Computed values

CuMoO4-III (P-1), -4.5% biaxial strain parallel to (010), zero out-of-plane strain by DFT-LDA (remark: not the ground state) -> computed band gap 0.00 eV
Cs4SiGeS6 (Cm), pressure: 4 GPa by MVS -> computed band gap 3.46 eV
In2TeSeH2 (P-6m2) by r2SCAN meta-GGA -> formation energy 0.15 eV per atom
scheelite-type YAsO4 by mBJ -> electron effective mass 1.10 electron masses
Ga2AlBN4 (P-42m) by SOGGA -> bulk modulus 229 GPa
rhodium niobium oxide RhNbO4 (Cmmm) by DFT-LDA -> density of states within about 0.2 eV of the Fermi level 0.308 states/eV per atom
copper phosphide Cu3P2 (P-4m2) by r²SCAN+SOC -> volume 13.7 Å³ per atom
Ga2Se3 (I41md), +1.2% biaxial strain in the (001) plane by GGA-PBEsol -> volume 28.1 Å³ per atom; vs experiment: unstrained Ga2Se3 (Cc): volume = 24.56 Å³/atom (diffraction)